Computed values

WZr2Hf2C5 (space group R-3m), ε_biax = -1% in the (0001) plane / GGA-PBEsol / cell volume per atom 11.8 A^3/atom
B2 ZnAu / r2SCAN+rVV10 / cell volume per atom 15.5 A^3/atom [observed: volume 15.58 Å³/atom (diffraction)]
GaCsS2-mC16 (space group C2/c), ε_biax = +2.4% in the (001) plane / GGA-PBE / cell volume per atom 34.3 A^3/atom [observed: unstrained GaCsS2 (C2/c): volume 30.83 Å³/atom (diffraction)]
SnPbTe2 (space group R-3m) / GGA-PBE / cell volume per atom 34.0 A^3/atom
V2Nb3N5 (space group Amm2), ε_biax = +2% in the (100) plane / GGA-PBEsol / cell volume per atom 10.1 A^3/atom
SnZrGe4Si2O16 (space group Cm) / rigid-ion Morse (force field) / cell volume per atom 9.8 A^3/atom
Al2GaIn4P7 (space group R3m) / MACE-MPA-0 (machine-learned potential) / cell volume per atom 24.1 A^3/atom
W2TeO9 (space group Cmmm) / PET-MAD-S 1.6 (machine-learned potential) / cell volume per atom 14.8 A^3/atom
SnGe2Se3 (space group Cm), ε_biax = -0.8% in the (001) plane / GGA-PBE / cell volume per atom 25.3 A^3/atom
AlGa2P3 (space group P3m1) / GFN1-xTB (tight binding) / cell volume per atom 22.1 A^3/atom
AlB2-type Ga2Ba / PET-MAD-S 1.6 (machine-learned potential) / cell volume per atom 28.7 A^3/atom
Co3MgO4 (space group P2/m) / rigid-ion Morse (force field) (remark: doubtful) / cell volume per atom 9.5 A^3/atom
CoRhRuTa (space group Pmmm), P = 2.5 GPa / GGA-PBE / cell volume per atom 13.8 A^3/atom
SnGeC14 (space group P-4m2) / r²SCAN / cell volume per atom 7.7 A^3/atom
antiperovskite GaFe3N / GGA-PBE / cell volume per atom 10.9 A^3/atom
NiSmGe3 (space group Cmmm) / GGA-PBE / cell volume per atom 18.7 A^3/atom